First-principles data

| Formula | Space group | Method | Mean atomic volume [Å3/atom] | measured |
|---|---|---|---|---|
| orthorhombic C12H17ClN3O6 | Fdd2, orthorhombic | r2SCAN+rVV10 | 9.2 | - |
| orthorhombic KGd(CO3)F2 | Fddd, orthorhombic | DFT-r2SCAN | 13.3 | volume 13.38 Å³/atom (diffraction) |
| orthorhombic TmFe6Ge6 | Immm, orthorhombic | DFT-r2SCAN | 14.1 | - |
| tetragonal Ca2Rh4GaGe3 | P-4m2, tetragonal | DFT-r2SCAN | 17.8 | - |